Relaxed structures from a DFT study of Ag on B's site in BN (P63/mmc)

They can include metastable forms and reference structures, such as a clean host or a free molecule. Learned potentials proposed many of the starting structures, and made any amorphous part.

A periodic cell (AgB47N48, charge -1, atomic moments summing to 0.8 μB), relaxed in r2SCAN+rVV10 with forces of up to 0.21 eV/Å left:
96
Lattice="3.7508 -6.4965 6.5286 -7.5016 0 6.5286 -5.001 -8.662 0" pbc="T T T"
N -2.488 -5.801 1.349
N 0.028 -1.444 1.342
B -3.746 -5.051 1.419
B -1.25 -0.726 1.403
B -1.252 -5.065 1.5
N -3.741 -3.597 1.451
N -1.242 -3.615 1.503
B -2.495 -2.89 1.456
B 0.009 -2.881 1.5
N -2.506 -1.458 1.451
N -5.003 -5.652 1.553
Ag -4.687 -7.419 2.68
B -3.752 -12.271 4.911
N -5.007 -11.545 4.908
N -2.506 -11.549 4.913
B -7.517 -10.1 4.938
B -5.008 -10.108 4.943
B -2.5 -10.114 4.91
N -3.753 -9.387 4.949
N -1.254 -9.382 4.886
B -1.244 -7.941 4.893
N -7.504 -7.214 4.919
N -2.496 -7.214 4.941
N -0.001 -7.214 4.874
B -7.509 -5.771 4.878
B -2.498 -5.769 4.922
B 0.004 -5.769 4.884
N -6.253 -5.05 4.89
N -3.752 -5.049 4.928
N -1.253 -5.049 4.886
N 1.247 -5.048 4.898
B -6.256 -3.602 4.853
B -3.758 -3.601 4.889
B -1.255 -3.605 4.896
N -5.004 -2.886 4.864
N -2.505 -2.883 4.902
N -8.759 -9.38 4.976
N -6.257 -9.382 4.962
B -8.774 -7.928 4.973
B -6.273 -7.943 4.969
B -3.738 -7.947 4.99
N -5.001 -7.217 4.995
B -5.006 -5.755 4.95
B -5.023 -1.434 4.95
N -11.025 -8.074 7.208
B -11.18 -9.414 7.727
B -9.943 -7.267 7.729
N -2.607 -14.493 8.036
B -3.767 -13.719 8.111
B -2.504 -11.533 8.117
N -9.982 -10.123 8.144
N -2.512 -10.079 8.098
B -1.247 -9.382 8.066
N -8.727 -7.951 8.141
N -1.251 -7.939 8.115
B 0.001 -7.22 8.072
N -7.499 -5.778 8.143
N -0.029 -5.778 8.111
N -6.248 -3.611 8.148
N -6.253 -12.274 8.234
N -3.759 -12.266 8.181
B -4.999 -11.552 8.216
N -5 -10.104 8.219
B -8.735 -9.394 8.18
B -6.245 -9.386 8.25
B -3.754 -9.373 8.177
N -3.753 -7.931 8.202
B -7.493 -7.221 8.202
B -4.999 -7.214 8.245
B -2.497 -7.218 8.189
N -5.005 -5.773 8.247
N -2.509 -5.778 8.216
B -6.254 -5.051 8.191
B -1.262 -5.056 8.199
B -4.995 -2.895 8.214
B -7.498 -11.556 8.266
N -7.491 -10.113 8.263
N -6.244 -7.941 8.251
B -3.752 -5.056 8.262
N -3.748 -3.616 8.274
N -5.002 -11.547 11.368
B -7.503 -10.112 11.415
B -5.003 -10.104 11.358
N -6.254 -9.382 11.375
N -3.753 -9.384 11.354
B -6.245 -7.935 11.408
B -8.757 -12.292 11.539
B -6.256 -12.282 11.472
N -7.507 -11.548 11.476
B -3.743 -7.932 11.46
N -5.003 -7.214 11.464
B -4.987 -5.761 11.532
N -6.245 -13.701 11.591
N -2.508 -7.231 11.581
N -8.765 -13.707 11.666
B -7.502 -14.439 12.07

A periodic cell (AgB47N48, charge +2), relaxed in HSE06 with forces of up to 0.22 eV/Å left:
96
Lattice="3.7508 -6.4965 6.5286 -7.5016 0 6.5286 -5.001 -8.662 0" pbc="T T T"
B 0.002 -2.903 1.63
N 0.002 -1.458 1.624
B -1.246 -0.756 1.578
B -3.737 -9.438 1.692
B -1.244 -5.054 1.689
N -1.249 -3.615 1.661
B -2.492 -2.887 1.705
N -2.509 -1.446 1.66
N -3.596 -8.04 1.783
B -2.449 -7.212 1.789
N -2.494 -5.773 1.785
N -3.748 -3.588 1.785
B -3.724 -5.023 1.867
N -5.014 -5.642 1.967
B -3.758 -12.271 4.798
N -2.503 -11.549 4.782
N 1.245 -5.054 4.774
N -5.002 -11.552 4.869
B -7.498 -10.107 4.907
B -5 -10.105 4.897
B -2.506 -10.101 4.864
N -8.75 -9.388 4.883
N -6.248 -9.384 4.907
N -3.751 -9.384 4.906
N -1.252 -9.388 4.893
B -8.742 -7.946 4.864
B -6.249 -7.94 4.917
B -3.752 -7.941 4.926
B -1.255 -7.941 4.908
N -7.5 -7.22 4.898
N -5.001 -7.219 4.936
N -2.501 -7.218 4.929
N -0.003 -7.222 4.877
B -7.5 -5.778 4.906
B -5.004 -5.775 4.932
B -2.501 -5.775 4.931
B -0.005 -5.78 4.852
N -6.254 -5.052 4.929
N -3.751 -5.055 4.94
N -1.249 -5.054 4.903
B -6.252 -3.61 4.911
B -3.748 -3.612 4.929
B -1.254 -3.61 4.899
N -4.998 -2.89 4.909
N -2.5 -2.887 4.919
B -4.997 -1.451 4.864
Ag -1.156 -13.469 6.983
N -2.649 -14.505 7.882
B -3.797 -13.693 8.142
B -5.002 -7.221 8.149
N -5.003 -5.78 8.14
B -6.251 -5.06 8.143
B -3.755 -5.059 8.138
N -6.252 -3.62 8.146
N -3.749 -3.62 8.148
N -6.256 -12.272 8.161
N -3.764 -12.263 8.215
B -7.504 -11.555 8.151
B -5.013 -11.543 8.189
N -9.983 -10.135 8.188
N -7.497 -10.114 8.166
N -5.007 -10.105 8.192
B -8.74 -9.399 8.196
B -6.252 -9.385 8.169
B -3.764 -9.375 8.215
N -8.723 -7.952 8.236
N -6.246 -7.945 8.159
N -3.755 -7.939 8.172
N -1.258 -7.935 8.21
B -7.484 -7.22 8.185
B -2.509 -7.216 8.178
B -0.009 -7.222 8.191
N -7.501 -5.778 8.17
N -2.508 -5.777 8.165
N -0.023 -5.779 8.193
B -1.267 -5.049 8.171
B -4.998 -2.909 8.153
B -2.535 -11.516 8.336
N -2.512 -10.082 8.287
B -1.255 -9.372 8.276
B -8.757 -12.253 11.247
B -7.478 -14.458 11.26
N -8.756 -13.727 11.263
N -6.247 -13.72 11.335
B -3.751 -7.951 11.339
N -5.002 -7.227 11.309
N -2.499 -7.225 11.321
B -5.031 -5.797 11.251
B -6.244 -12.274 11.355
N -7.504 -11.555 11.354
N -5.003 -11.553 11.412
B -7.502 -10.102 11.399
B -5.004 -10.108 11.411
N -6.254 -9.385 11.408
N -3.754 -9.388 11.409
B -6.258 -7.945 11.375

A periodic cell (AgB47N48, charge -1, net moment 1 μB), relaxed in DD-RSH-CAM with forces of up to 0.18 eV/Å left:
96
Lattice="3.7508 -6.4965 6.5286 -7.5016 0 6.5286 -5.001 -8.662 0" pbc="T T T"
N -3.615 -7.982 1.393
B -1.289 -0.698 1.386
B -2.462 -7.247 1.513
N -2.527 -1.46 1.53
N -0.001 -1.432 1.45
N -2.476 -5.771 1.574
N -5.007 -5.615 1.58
B -3.725 -5.047 1.562
B -1.244 -5.044 1.601
N -3.749 -3.598 1.574
N -1.247 -3.599 1.581
B -2.505 -2.882 1.566
B 0 -2.858 1.552
Ag -5.081 -7.361 2.852
B -3.748 -12.272 4.892
N -5.001 -11.547 4.913
N -2.499 -11.547 4.893
B -7.506 -10.105 4.94
B -2.496 -10.108 4.927
N -8.752 -9.382 4.919
N -1.248 -9.382 4.909
B -8.758 -7.937 4.934
B -1.243 -7.939 4.923
N 0.003 -7.216 4.885
B 0.005 -5.772 4.886
N -1.249 -5.049 4.91
N 1.25 -5.049 4.863
B -6.253 -3.606 4.925
B -3.751 -3.604 4.936
B -1.249 -3.606 4.911
N -5.001 -2.887 4.913
N -2.501 -2.885 4.921
B -5.004 -1.44 4.899
B -5.001 -10.108 4.97
N -6.253 -9.386 5
N -3.748 -9.385 4.992
B -6.266 -7.944 5.035
B -3.734 -7.945 5.035
N -7.507 -7.215 5.003
N -2.494 -7.215 4.99
B -7.507 -5.772 4.969
B -5 -5.756 5.042
B -2.494 -5.771 4.963
N -6.253 -5.051 4.99
N -3.747 -5.049 4.991
N -4.999 -7.215 5.103
N -2.636 -14.478 7.752
B -3.789 -13.755 7.957
N -3.781 -12.276 8.047
B -11.216 -9.365 7.974
B -5.01 -11.557 8.127
B -2.538 -11.543 8.065
N -9.973 -10.128 8.069
N -2.522 -10.092 8.103
B -8.736 -9.388 8.117
B -1.26 -9.387 8.121
N -8.692 -7.945 8.112
N -1.27 -7.947 8.148
B -0.019 -7.225 8.101
N -0.057 -5.785 8.098
N -6.249 -3.6 8.132
B -4.991 -2.889 8.127
N -6.264 -12.277 8.155
B -7.501 -11.553 8.167
N -7.49 -10.112 8.163
N -5.004 -10.107 8.162
B -6.246 -9.388 8.175
B -3.76 -9.378 8.15
N -6.232 -7.942 8.182
N -3.759 -7.938 8.18
B -7.475 -7.216 8.158
B -4.998 -7.211 8.193
B -2.51 -7.221 8.176
N -7.49 -5.768 8.158
N -5.008 -5.77 8.184
N -2.523 -5.78 8.185
B -3.76 -5.054 8.187
B -1.276 -5.061 8.155
B -6.254 -5.038 8.166
N -3.747 -3.617 8.168
B -7.506 -14.433 11.428
N -8.75 -13.712 11.384
N -6.251 -13.713 11.419
B -8.75 -12.276 11.418
B -6.253 -12.272 11.425
N -7.5 -11.548 11.409
N -5 -11.547 11.438
B -7.499 -10.107 11.414
B -5 -10.104 11.416
N -6.249 -9.383 11.4
N -3.749 -9.384 11.411
B -6.246 -7.938 11.401
B -3.75 -7.937 11.406
N -4.999 -7.218 11.387
N -2.499 -7.218 11.403
B -4.996 -5.771 11.424

A periodic cell (AgB47N48, charge -2), relaxed in DD-RSH-CAM:
96
Lattice="3.7508 -6.4965 6.5286 -7.5016 0 6.5286 -5.001 -8.662 0" pbc="T T T"
B -1.265 -0.728 1.195
N 0.022 -1.438 1.366
B -3.747 -5.024 1.505
B 0.026 -2.865 1.53
N -3.603 -8.02 1.558
B -2.463 -7.249 1.572
N -2.468 -5.769 1.589
B -1.234 -5.054 1.618
N -3.709 -3.564 1.631
N -1.217 -3.601 1.598
B -2.466 -2.868 1.628
N -2.476 -1.433 1.586
Ag -5.292 -7.287 2.691
N -5.036 -11.526 4.892
B -7.54 -10.085 4.907
B -5.032 -10.091 4.925
B -2.525 -10.099 4.937
N -8.784 -9.362 4.907
N -6.286 -9.367 4.941
N -3.781 -9.367 4.949
N -1.277 -9.365 4.915
B -8.794 -7.917 4.922
B -1.269 -7.921 4.936
N -7.536 -7.198 4.944
B -7.536 -5.753 4.927
B -2.527 -5.753 4.922
N -6.283 -5.032 4.937
N -3.782 -5.031 4.934
N -1.284 -5.03 4.904
B -6.285 -3.586 4.898
B -3.785 -3.585 4.899
B -1.281 -3.588 4.892
N -5.033 -2.867 4.897
N -2.535 -2.865 4.893
B -5.043 -1.417 4.92
B -3.78 -12.265 4.979
N -2.53 -11.53 4.966
B -6.295 -7.927 4.966
B -3.767 -7.93 4.964
N -5.032 -7.2 5.006
N -2.527 -7.198 4.954
N -0.026 -7.197 4.968
B -5.032 -5.743 4.96
B -0.014 -5.743 4.976
N 1.207 -5.022 5.08
B 2.478 -5.762 5.562
N -2.707 -14.56 7.185
B -3.767 -13.736 7.705
N -1.223 -12.118 7.832
N -3.728 -12.266 7.859
B -2.442 -11.5 7.908
N -9.932 -10.146 8.048
B -11.178 -9.381 7.992
N -6.213 -12.267 8.14
B -4.951 -11.553 8.055
N -4.961 -10.1 8.14
N -2.487 -10.052 8.1
B -8.703 -9.389 8.108
N -8.672 -7.947 8.106
B 0.026 -7.207 8.137
N 0.013 -5.764 8.106
N -6.219 -3.603 8.133
B -4.954 -2.899 8.119
B -7.457 -11.551 8.164
N -7.45 -10.111 8.152
B -6.205 -9.384 8.169
B -3.72 -9.357 8.156
B -1.219 -9.364 8.159
N -6.202 -7.938 8.185
N -3.723 -7.916 8.216
N -1.224 -7.918 8.21
B -7.453 -7.217 8.16
B -4.967 -7.202 8.218
B -2.469 -7.203 8.227
N -7.465 -5.77 8.172
N -4.971 -5.763 8.203
N -2.472 -5.765 8.231
B -6.225 -5.041 8.185
B -3.718 -5.05 8.219
B -1.22 -5.046 8.178
N -3.704 -3.617 8.174
N -6.28 -13.692 11.446
B -6.284 -12.252 11.441
N -7.526 -11.53 11.432
N -5.027 -11.531 11.416
B -7.527 -10.094 11.421
B -5.03 -10.087 11.408
N -6.279 -9.368 11.403
N -3.779 -9.37 11.405
B -6.262 -7.917 11.489
B -3.792 -7.916 11.494
N -2.53 -7.198 11.49
B -7.55 -14.403 11.553
N -8.768 -13.691 11.647
B -8.776 -12.273 11.567
N -5.026 -7.219 11.586

A periodic cell (AgB47N48, charge -3, net moment 1 μB), relaxed in DD-RSH-CAM with forces of up to 0.20 eV/Å left:
96
Lattice="3.7508 -6.4965 6.5286 -7.5016 0 6.5286 -5.001 -8.662 0" pbc="T T T"
N -2.493 -5.79 1.321
N 0.014 -1.447 1.29
B -1.282 -0.708 1.4
B -1.266 -5.064 1.469
B -3.777 -5.035 1.454
N -3.743 -3.579 1.485
N -1.247 -3.611 1.491
B -2.507 -2.884 1.475
B 0.002 -2.869 1.458
N -2.523 -1.466 1.484
N -4.983 -5.659 1.616
Ag -4.526 -7.541 2.66
B -3.762 -7.936 4.803
B -7.513 -10.093 4.939
N -8.76 -9.378 4.937
N -1.258 -9.38 4.926
B -8.771 -7.92 4.937
N -7.508 -7.209 4.944
N 0.003 -7.213 4.926
B -7.508 -5.768 4.906
B 0.002 -5.769 4.936
N -6.258 -5.045 4.945
N -1.251 -5.045 4.941
N 1.243 -5.046 4.932
B -6.257 -3.606 4.875
B -3.756 -3.612 4.91
B -1.256 -3.604 4.94
N -5.002 -2.892 4.875
N -2.508 -2.882 4.922
B -5.022 -1.438 4.916
B -3.755 -12.269 4.959
N -5.012 -11.548 4.96
N -2.511 -11.55 4.956
B -5.002 -10.102 4.998
B -2.515 -10.109 4.971
N -6.26 -9.378 4.992
N -3.758 -9.402 5.015
B -6.264 -7.926 5.022
B -1.254 -7.931 4.951
N -2.485 -7.206 4.994
B -5.013 -5.77 5.015
B -2.497 -5.78 4.976
N -3.752 -5.052 4.971
N -5.027 -7.2 5.126
N -10.969 -8.1 7.045
B -11.195 -9.387 7.69
B -9.97 -7.265 7.694
N -2.594 -14.503 8.013
B -3.741 -13.75 8.117
N -9.979 -10.126 8.069
N -2.516 -10.069 8.142
B -8.739 -9.392 8.107
B -1.253 -9.378 8.104
N -8.723 -7.95 8.074
N -1.259 -7.935 8.147
B -0.007 -7.217 8.1
N -7.503 -5.777 8.106
N -0.041 -5.779 8.139
N -6.251 -3.608 8.102
B -4.996 -2.889 8.149
N -6.252 -12.273 8.211
N -3.748 -12.273 8.19
B -7.494 -11.556 8.218
B -4.979 -11.562 8.209
B -2.463 -11.541 8.158
N -7.491 -10.113 8.203
N -5 -10.104 8.213
B -6.243 -9.389 8.217
B -3.752 -9.369 8.184
N -6.244 -7.942 8.217
N -3.759 -7.925 8.21
B -7.496 -7.222 8.151
B -5.002 -7.21 8.21
B -2.503 -7.216 8.192
N -5.012 -5.766 8.214
N -2.518 -5.775 8.204
B -3.756 -5.055 8.226
B -1.265 -5.059 8.198
B -6.262 -5.047 8.151
N -3.748 -3.614 8.216
N -5.002 -11.541 11.383
B -7.512 -10.108 11.445
B -5.004 -10.103 11.381
N -6.256 -9.38 11.404
N -3.755 -9.387 11.37
B -6.245 -7.932 11.442
B -3.742 -7.934 11.443
N -6.24 -13.693 11.502
B -6.257 -12.277 11.452
N -7.51 -11.545 11.472
N -5.002 -7.214 11.464
N -2.507 -7.24 11.499
B -4.988 -5.758 11.548
N -8.767 -13.707 11.628
B -8.762 -12.292 11.551
B -7.483 -14.446 12.023

A periodic cell (AgB47N48, charge -4), relaxed in DD-RSH-CAM:
96
Lattice="3.7508 -6.4965 6.5286 -7.5016 0 6.5286 -5.001 -8.662 0" pbc="T T T"
N -2.487 -5.799 1.362
B -3.771 -5.048 1.441
N 0.024 -1.443 1.371
B -1.27 -0.704 1.44
N -4.985 -5.676 1.489
B -1.248 -5.074 1.481
N -3.732 -3.59 1.507
N -1.237 -3.618 1.524
B -2.496 -2.89 1.512
B 0.013 -2.874 1.51
N -2.512 -1.469 1.517
Ag -5.002 -7.221 3.073
B -3.75 -12.274 4.938
N -5.003 -11.557 4.942
N -2.512 -11.541 4.936
B -2.531 -10.091 4.949
N -1.264 -9.376 4.909
B -1.28 -7.926 4.927
N -0.007 -7.215 4.893
B 0.009 -5.771 4.909
N 1.255 -5.053 4.914
N -1.239 -5.048 4.926
B -6.244 -3.636 4.903
B -1.248 -3.609 4.936
N -4.996 -2.899 4.911
N -2.498 -2.888 4.943
B -7.493 -10.093 4.986
B -5.002 -10.11 5.014
N -8.749 -9.381 4.996
N -3.774 -9.378 5.006
B -8.741 -7.92 5.004
B -3.873 -7.871 4.98
N -7.478 -7.21 4.994
N -2.515 -7.202 4.996
B -7.498 -5.776 4.959
B -2.492 -5.775 4.997
N -6.243 -5.073 4.974
N -3.738 -5.063 5.032
B -3.75 -3.628 4.951
B -5.012 -1.443 4.973
N -6.241 -9.387 5.051
B -6.163 -7.902 5.074
N -9.979 -7.202 5.067
B -4.986 -5.871 5.063
N -5.006 -7.211 5.866
N -11.013 -8.082 7.182
B -4.996 -7.218 7.522
B -11.198 -9.393 7.736
B -9.964 -7.265 7.732
N -2.585 -14.499 8.001
N -6.253 -7.956 7.988
N -3.739 -7.94 7.969
N -7.489 -5.782 8.041
N -4.999 -5.756 7.978
B -3.741 -13.753 8.069
N -3.747 -12.274 8.11
B -4.977 -11.557 8.136
B -2.458 -11.541 8.072
N -9.984 -10.119 8.123
N -4.993 -10.107 8.099
N -2.503 -10.079 8.098
B -8.735 -9.393 8.138
B -6.238 -9.376 8.099
B -3.741 -9.36 8.055
B -1.245 -9.382 8.088
N -8.73 -7.953 8.11
N -1.253 -7.94 8.126
B -7.477 -7.237 8.065
B -2.514 -7.229 8.069
B -0.004 -7.225 8.097
N -2.513 -5.776 8.096
N -0.034 -5.784 8.103
B -6.233 -5.057 8.054
B -3.767 -5.061 8.104
B -1.265 -5.065 8.137
N -6.244 -3.608 8.12
N -6.248 -12.276 8.17
B -7.491 -11.557 8.207
N -7.489 -10.115 8.201
N -3.744 -3.612 8.209
B -4.992 -2.89 8.171
N -5.001 -11.544 11.412
B -7.515 -10.106 11.434
B -5.001 -10.108 11.387
N -6.257 -9.382 11.392
N -3.746 -9.398 11.387
B -6.249 -7.933 11.421
B -6.251 -12.281 11.496
N -7.508 -11.544 11.485
B -3.736 -7.942 11.476
N -5 -7.222 11.479
B -8.762 -12.287 11.569
N -2.501 -7.242 11.586
B -4.978 -5.764 11.557
N -8.76 -13.706 11.67
B -7.486 -14.444 12.111

A periodic cell (AgB47N48, charge -1, net moment 1 μB), relaxed in DD-RSH-CAM with forces of up to 0.11 eV/Å left:
96
Lattice="3.7508 -6.4965 6.5286 -7.5016 0 6.5286 -5.001 -8.662 0" pbc="T T T"
B -1.285 -0.729 1.181
N 0.013 -1.422 1.366
N -3.581 -7.993 1.534
B 0.028 -2.859 1.536
B -2.431 -7.211 1.582
N -2.449 -5.758 1.629
B -3.705 -5.024 1.577
B -1.21 -5.038 1.638
N -3.709 -3.578 1.619
N -1.213 -3.592 1.603
B -2.467 -2.87 1.613
N -2.485 -1.442 1.561
Ag -5.239 -7.35 2.635
N -5.037 -11.526 4.896
B -7.542 -10.087 4.904
B -5.033 -10.092 4.931
B -2.524 -10.097 4.938
N -8.785 -9.363 4.901
N -6.286 -9.366 4.94
N -1.278 -9.363 4.91
B -8.794 -7.919 4.911
B -1.268 -7.919 4.938
N -7.535 -7.198 4.941
B -7.538 -5.752 4.921
B -2.528 -5.753 4.934
N -6.283 -5.034 4.931
N -3.783 -5.032 4.943
N -1.286 -5.03 4.907
B -6.286 -3.586 4.892
B -3.787 -3.585 4.905
B -1.283 -3.588 4.896
N -5.035 -2.867 4.894
N -2.537 -2.866 4.892
B -5.043 -1.417 4.909
B -3.782 -12.263 4.979
N -2.529 -11.53 4.967
N -3.781 -9.367 4.952
B -6.299 -7.929 4.982
B -3.766 -7.93 4.979
N -5.035 -7.201 4.992
N -2.529 -7.199 4.962
N -0.025 -7.196 4.961
B -5.033 -5.74 4.968
B -0.018 -5.743 4.977
N 1.205 -5.02 5.081
B 2.473 -5.76 5.531
N -2.705 -14.552 7.201
B -3.785 -13.755 7.715
N -3.728 -12.288 7.902
N -1.207 -12.122 8.011
B -2.475 -11.527 7.971
B -11.202 -9.383 7.974
N -6.22 -12.269 8.145
B -4.962 -11.558 8.07
N -9.948 -10.12 8.056
N -4.968 -10.108 8.139
N -2.484 -10.076 8.082
B -8.708 -9.378 8.115
B -3.726 -9.37 8.141
B -1.221 -9.377 8.145
N -8.675 -7.934 8.121
B 0.015 -7.219 8.118
N -0.004 -5.777 8.096
N -6.22 -3.591 8.142
B -4.959 -2.888 8.127
B -7.465 -11.546 8.168
N -7.461 -10.105 8.156
B -6.213 -9.383 8.171
N -6.201 -7.936 8.187
N -3.723 -7.928 8.201
N -1.231 -7.935 8.194
B -7.444 -7.21 8.172
B -4.964 -7.202 8.214
B -2.474 -7.211 8.216
N -7.459 -5.764 8.183
N -4.973 -5.76 8.205
N -2.478 -5.77 8.231
B -6.22 -5.034 8.192
B -3.722 -5.049 8.22
B -1.232 -5.049 8.178
N -3.712 -3.61 8.181
N -6.28 -13.693 11.435
B -6.284 -12.253 11.424
N -7.527 -11.53 11.421
N -5.029 -11.53 11.407
B -7.528 -10.091 11.41
B -5.031 -10.085 11.396
N -6.28 -9.368 11.393
N -3.779 -9.369 11.396
B -7.548 -14.404 11.533
B -8.776 -12.271 11.536
B -6.263 -7.917 11.482
B -3.792 -7.917 11.483
N -2.532 -7.197 11.482
N -8.768 -13.688 11.646
N -5.026 -7.218 11.585

A periodic cell (AgB47N48, charge +2), relaxed in DD-RSH-CAM with forces of up to 0.18 eV/Å left:
96
Lattice="3.7508 -6.4965 6.5286 -7.5016 0 6.5286 -5.001 -8.662 0" pbc="T T T"
B -1.252 -0.777 1.548
B -3.749 -9.439 1.637
N -1.243 -3.613 1.643
B 0.008 -2.908 1.611
N 0 -1.456 1.574
N -3.618 -8.011 1.748
B -2.435 -7.199 1.725
N -2.487 -5.768 1.696
B -1.225 -5.05 1.653
B -2.484 -2.892 1.691
N -2.51 -1.451 1.659
B -3.702 -5.013 1.813
N -3.741 -3.59 1.767
N -4.996 -5.638 1.949
B -3.762 -12.275 4.829
N -2.504 -11.549 4.835
N 1.245 -5.057 4.802
N -4.998 -11.55 4.875
B -7.496 -10.109 4.905
B -5.001 -10.104 4.899
B -2.505 -10.095 4.882
N -8.749 -9.386 4.886
N -6.249 -9.384 4.905
N -3.75 -9.383 4.904
N -1.252 -9.385 4.897
B -8.74 -7.947 4.879
B -6.246 -7.94 4.919
B -3.753 -7.937 4.921
B -1.254 -7.937 4.901
N -7.5 -7.219 4.899
N -5.001 -7.219 4.94
N -2.5 -7.219 4.915
N -0.001 -7.219 4.874
B -7.498 -5.777 4.905
B -5 -5.778 4.927
B -2.503 -5.776 4.918
B -0.012 -5.777 4.854
N -6.252 -5.054 4.918
N -3.75 -5.052 4.924
N -1.253 -5.053 4.892
B -6.252 -3.613 4.902
B -3.749 -3.611 4.918
B -1.251 -3.61 4.894
N -5.001 -2.891 4.901
N -2.498 -2.889 4.91
B -4.992 -1.454 4.872
Ag -1.125 -13.514 7.059
N -2.686 -14.535 7.813
B -3.81 -13.69 8.118
N -6.259 -12.273 8.161
N -3.761 -12.266 8.18
B -7.508 -11.551 8.161
B -5.023 -11.539 8.175
N -9.993 -10.119 8.178
N -7.502 -10.111 8.173
N -5.007 -10.106 8.192
B -8.74 -9.393 8.193
B -6.255 -9.383 8.177
B -3.768 -9.374 8.218
N -8.727 -7.948 8.228
N -6.246 -7.944 8.176
N -3.754 -7.94 8.188
N -1.255 -7.943 8.217
B -7.479 -7.217 8.191
B -5 -7.22 8.167
B -2.508 -7.22 8.188
B -0.014 -7.226 8.194
N -7.495 -5.778 8.169
N -5.001 -5.778 8.161
N -2.508 -5.779 8.176
N -0.022 -5.781 8.193
B -6.244 -5.06 8.155
B -3.756 -5.059 8.155
B -1.273 -5.048 8.171
N -6.249 -3.617 8.151
N -3.753 -3.616 8.171
B -4.999 -2.906 8.165
B -2.546 -11.518 8.297
N -2.508 -10.092 8.272
B -1.253 -9.375 8.268
B -7.478 -14.463 11.306
N -8.755 -13.724 11.345
B -8.759 -12.246 11.301
N -5.008 -7.225 11.329
B -5.032 -5.797 11.294
N -6.252 -13.72 11.376
B -6.243 -12.273 11.383
N -7.505 -11.555 11.387
N -5.004 -11.552 11.414
B -7.505 -10.098 11.41
B -5.003 -10.107 11.409
N -6.255 -9.389 11.409
N -3.753 -9.384 11.404
B -6.261 -7.948 11.378
B -3.756 -7.949 11.354
N -2.498 -7.228 11.35

A periodic cell (AgB47N48, charge +2, net moment 2 μB), relaxed in DD-RSH-CAM:
96
Lattice="3.7508 -6.4965 6.5286 -7.5016 0 6.5286 -5.001 -8.662 0" pbc="T T T"
N -3.614 -7.999 1.532
N -6.427 -8.023 1.576
B -3.732 -9.451 1.651
N -1.239 -3.615 1.723
B -2.485 -2.893 1.736
B 0.011 -2.906 1.685
N -2.511 -1.463 1.697
N 0.008 -1.45 1.691
B -1.26 -0.768 1.693
B -2.415 -7.202 1.751
N -2.47 -5.777 1.844
B -1.217 -5.051 1.75
N -3.741 -3.599 1.806
N -5.002 -5.595 1.898
B -3.677 -5.014 1.919
B -3.762 -12.277 4.801
N -2.5 -11.554 4.776
B -2.502 -10.099 4.842
N 1.246 -5.059 4.785
N -4.997 -11.553 4.878
B -7.498 -10.11 4.912
B -5.001 -10.106 4.893
N -8.749 -9.387 4.884
N -6.248 -9.386 4.905
N -3.749 -9.386 4.88
N -1.252 -9.388 4.857
B -8.742 -7.947 4.853
B -6.249 -7.943 4.904
B -3.752 -7.941 4.905
B -1.253 -7.941 4.887
N -7.499 -7.221 4.889
N -5 -7.219 4.898
N -2.501 -7.221 4.902
N -0.003 -7.222 4.87
B -7.502 -5.778 4.896
B -5.001 -5.776 4.921
B -2.501 -5.777 4.921
B -0.01 -5.781 4.859
N -6.253 -5.055 4.912
N -3.75 -5.054 4.921
N -1.251 -5.055 4.909
B -6.252 -3.611 4.907
B -3.749 -3.61 4.929
B -1.251 -3.612 4.91
N -5.001 -2.891 4.909
N -2.498 -2.89 4.927
B -4.992 -1.453 4.863
Ag -1.24 -13.351 6.838
B -7.506 -11.558 8.139
N -7.501 -10.113 8.142
N -6.242 -7.946 8.144
B -4.998 -7.224 8.138
N -4.999 -5.783 8.133
B -3.754 -5.065 8.126
N -3.749 -3.624 8.136
B -4.992 -2.915 8.14
N -6.263 -12.276 8.177
B -5.029 -11.543 8.244
N -9.987 -10.131 8.154
N -5.01 -10.108 8.198
B -8.736 -9.401 8.158
B -6.252 -9.386 8.155
B -3.772 -9.373 8.216
N -8.72 -7.948 8.207
N -3.753 -7.942 8.158
N -1.256 -7.948 8.208
B -7.469 -7.219 8.18
B -2.507 -7.226 8.169
B -0.012 -7.23 8.219
N -7.489 -5.781 8.197
N -2.511 -5.786 8.154
N -0.038 -5.785 8.231
B -6.241 -5.062 8.156
B -1.277 -5.056 8.181
N -6.246 -3.619 8.165
B -3.823 -13.703 8.295
N -2.515 -10.087 8.312
B -1.253 -9.377 8.29
N -3.779 -12.267 8.356
B -2.579 -11.503 8.431
B -7.47 -14.466 11.24
N -8.75 -13.729 11.23
B -8.75 -12.247 11.192
B -5.032 -5.803 11.243
N -6.246 -13.721 11.307
B -6.241 -12.275 11.315
N -7.499 -11.552 11.279
B -3.752 -7.951 11.338
N -5.006 -7.228 11.311
N -2.497 -7.229 11.317
N -5.003 -11.552 11.396
B -7.502 -10.101 11.353
B -5.003 -10.108 11.399
N -6.255 -9.388 11.389
N -3.753 -9.386 11.407
B -6.26 -7.949 11.369
